Within PBEsol, Mn₂CoAgSb₂ (R3m) is found to have a net magnetic moment μ of 1.34 μ_B/atom.
Ti₂TaNbSe₈ (C2/m) was studied in PBEsol, where its ΔHf equals -0.85 eV atom⁻¹.
When KMgF3 (Pm-3m) is measured, the highest zone-centre phonon is 457 cm⁻¹ (at room temperature, by far-infrared reflectivity, on a single crystal). cubic perovskite potassium trifluoromagnesate (Pm-3m) (+3.6% biaxial (001) strain at constant perpendicular cell length) was studied in PBE (remark: without LO-TO splitting), where its highest-frequency Γ mode without LO–TO splitting equals 423 1/cm.
Within LDA, Ge₂ZnO₃ (C2/m) is found to have a ΔHf of -1.33 eV atom⁻¹.
LiCo₂ (P6₃/mmc) (NSP calculation) was studied in PBE (remark: doubtful), where its DOS near EF (about ±0.4 eV) equals 1.581 states/eV per atom.
Within PBEsol, HfVN₂F₂ (Pm) is found to have a DOS near EF (about ±0.2 eV) of 0.426 states/eV per atom, a spin polarization ratio near the Fermi energy of 99.92 % and a largest local spin magnetic moment μ_spin of 0.764 μ_B.
When unstrained AgHgAsS3 (Cc) is measured, the volume is 21.86 Å³/atom (diffraction). Within PBE, AgHgAsS₃ (Cc) ((010) in-plane biaxial strain of -1.6%) is found to have a volume per atom of 23.1 A^3/atom.
Zn₂SbBr (R-3m) (keeping the Zn₂AsBr lattice) was studied in r²SCAN (remark: doubtful), where its DOS near EF (about ±0.2 eV) equals 0.242 states/eV per atom and its Fermi-surface average of vF equals 9.260 10⁵ m/s.
Within PBE, AuLi3 (P4/mmm) is found to have a ΔHf of 0.06 eV atom⁻¹.
Within MACE-MPA-0 (machine-learned potential), HfV₂TiSi₈ (Cm) ((001) in-plane biaxial strain of +1%) is found to have an energy difference ΔE with respect to the unstrained lattice of 1.874 meV/atom and an average in-plane stress (tensile positive) of 2.075 GPa.
AgBiV₄O₁₂ (P-1) (-1.5% axial strain in the [010] direction) was studied in PBE, where its longest V bond length in the first coordination shell equals 2.054 Å and its average transverse strain equals 0.595 %.
Within MACE-MPA-0 (machine-learned potential), MgNiTi4O8 (F-43m) is found to have a volume per atom of 11.2 A^3/atom.
Within PBEsol, Ba₂SnO₄ (dibarium stannate) (Pnma) is found to have a computed bandgap energy of 2.88 eV.
Within GFN1-xTB (tight binding), SiGe₉ (Imm2) is found to have an incompressibility of 69 GPa.
Si₅C₃Ge₂ (I-4m2) was studied in PBE, where its unit cell dimension a equals 3.373 Å, its cell length c equals 24.87 Å, its D_calc equals 3.776 g/cc, its mean NN distance equals 2.064 Å, its shortest bond length from C to its first coordination sphere equals 1.962 Å and its longest C bond length in the first coordination shell equals 1.973 Å.
NbSiC₂ (R3m) (Pm atomic arrangement with 50% mixed pairs) was studied in PBE, where its DOS near EF (about ±0.4 eV) equals 0.414 states/eV per atom and its relative energy E_rel (reference: R3m ordering) equals 0.000 meV/atom.